First-principles data

Li2HgSiS2Se2 (space group Aem2, no. 39); PET-OMat-S (machine-learned potential); volume: 23 Å3/atom
Sr2Cu2Al (space group R-3m, no. 166), ε_biax = -1.2% in the (0001) plane; r²SCAN+SOC; volume: 29 Å3/atom
UPdGa (space group P-62m, no. 189); SevenNet-0 (machine-learned potential); volume: 20 Å3/atom
Pb2SeTe (space group Imma, no. 74); GGA-PBEsol; volume: 31 Å3/atom
NiCo (space group Pm-3m, no. 221); PET-OMat-S (machine-learned potential); volume: 11 Å3/atom
Ta8NbV5 (space group Pm, no. 6); r²SCAN; volume: 16 Å3/atom
C18H4Cl4P4S4 (space group P-1, no. 2); MACE-MPA-0+D3(BJ) (machine-learned potential); volume: 15 Å3/atom
Ge4Si3C (space group R3m, no. 160); PET-OMat-S (machine-learned potential); volume: 19 Å3/atom
Ca4Ir2PdPtN4 (space group Fmmm, no. 69); PET-OMat-S (machine-learned potential); volume: 17 Å3/atom
TaTiSn2Se8 (space group C2/m, no. 12); GGA-PBEsol; volume: 25 Å3/atom
RbNaIrF6 (space group P312, no. 149); HISS; volume: 19 Å3/atom
Cs2NiTe2 (space group C2/m); GGA-PBEsol; volume: 35 Å3/atom
CdSnP2 (space group Pmn21); GGA-PBEsol (remark: doubtful: it relaxed to a cell whose proportions differ from the given one's by over 8%); volume: 25 Å3/atom
Cd5Mg2Te7 (space group R3m, no. 160), uniaxial strain ∥ [0001]: -2.4%; PET-OMat-S (machine-learned potential); volume: 35 Å3/atom
PuTe (space group Pm-3m, no. 221); LDA; volume: 25 Å3/atom [lab value: PuTe (Fm-3m): volume 29.55 Å³/atom (diffraction)]
Ba2HfOS3 (space group Immm, no. 71), ε_biax = +1% in the (001) plane; vdW-DF-cx; volume: 24 Å3/atom